Simulation summary

r2SCAN predicts that InIrPa (Pnma) (spin polarisation off) has a shear modulus of 28 GPa and a Young's modulus of 77 GPa. r2SCAN predicts that PdLi2Sb (F-43m) has a shear modulus of 32 GPa and a Young's modulus of 83 GPa. r2SCAN gives Sn3Ca (Pm-3m) a shear modulus of 27 GPa and a Young's modulus of 69 GPa. r2SCAN gives NiCo3B4 (Pmm2) a shear modulus of 152 GPa and a Young's modulus of 391 GPa. r2SCAN predicts that V4C3H2 (R-3m) has a shear modulus of 175 GPa and a Young's modulus of 430 GPa. r2SCAN predicts that GdCl3 (R-3c) has a shear modulus of 12.5 GPa and a Young's modulus of 30 GPa. r²SCAN+rVV10 gives K2HgSnPo4 (I-42m) a shear modulus of 11 GPa and a Young's modulus of 27.8 GPa. r2SCAN predicts that CuO (P42/mmc) has a shear modulus of 30 GPa and a Young's modulus of 84 GPa. In experiments on CuO (C2/c), the shear modulus is 47 GPa (polycrystal, measured elastic data extrapolated to full density) and the Young's modulus is 125 GPa (polycrystal, measured elastic data extrapolated to full density). r2SCAN gives GaInZn3O6 (R3m) a shear modulus of 54 GPa and a Young's modulus of 147 GPa. r2SCAN gives Ga2MgLu2 (P4/mbm) a shear modulus of 47.4 GPa and a Young's modulus of 117 GPa. r2SCAN gives Ir2MnZr (Pmmm) a shear modulus of 84 GPa and a Young's modulus of 223 GPa. r2SCAN gives CmHf2Ta2C5 (C2/m) a shear modulus of 179.6 GPa and a Young's modulus of 432 GPa.